First-principles data

At the PET-MAD-S 1.6 (machine-learned potential) level, SnHg$_{4}$Se$_{2}$Te$_{3}$ (No. 8) shows a mean atomic volume of 30.5 Å³/atom.

According to SG4, MgAuCuGa (No. 216) has a mean atomic volume of 15.2 Å³/atom.

At the HSE06 level, Ba2BiSbO6 (C2/m) shows a mean atomic volume of 15.6 Å³/atom. Experimentally, it has a volume of 15.54 Å³/atom (diffraction).

At the PBEsol level, Ta$_{2}$W$_{2}$Mo (No. 107) (+1% [100] uniaxial strain) shows a mean atomic volume of 16.3 Å³/atom.

At the r2SCAN+rVV10 level, MnCo$_{2}$Sn$_{4}$ (No. 166) shows a mean atomic volume of 16.6 Å³/atom.

According to MACE-MPA-0 (machine-learned potential), RuCoAl (Cmcm) has a mean atomic volume of 13.0 Å³/atom.

According to PBEsol, Ti$_{2}$NbNi (No. 65) (remark: doubtful: it relaxed to a cell whose proportions differ from the given one's by over 8%) has a mean atomic volume of 14.9 Å³/atom.

At the vdW-DF level, Sr$_{2}$AuAs (No. 225) shows a mean atomic volume of 29.5 Å³/atom.

According to PET-OMat-S (machine-learned potential), α-Mg$_{3}$Sb$_{2}$ has a mean atomic volume of 26.5 Å³/atom. Measurements on it find a volume of 26.18 Å³/atom (diffraction).

According to PBEsol, HfTiMo$_{2}$Si$_{4}$ (No. 6) has a mean atomic volume of 14.8 Å³/atom.

According to r2SCAN, monoclinic Lu$_{2}$O$_{3}$ has a mean atomic volume of 12.8 Å³/atom. When Lu2O3 (I213) is measured, the volume is 14.02 Å³/atom (diffraction).

At the OFR2 level, AuZn$_{2}$Al$_{6}$ (No. 189) shows a mean atomic volume of 16.3 Å³/atom.

According to PET-OMat-S (machine-learned potential), TiO (No. 189) has a mean atomic volume of 10.5 Å³/atom. In experiments on TiO (Fm-3m), the volume is 9.89 Å³/atom (diffraction).

According to r2SCAN, LaPt$_{4}$Ag (No. 216) has a mean atomic volume of 18.6 Å³/atom.

At the PET-OMat-S (machine-learned potential) level, Rb$_{3}$TlCl$_{4}$ (No. 139) (+3% biaxial strain parallel to (100)) shows a mean atomic volume of 38.6 Å³/atom.

According to PBEsol, In$_{3}$Al$_{2}$PSb$_{4}$ (No. 160) has a mean atomic volume of 30.4 Å³/atom.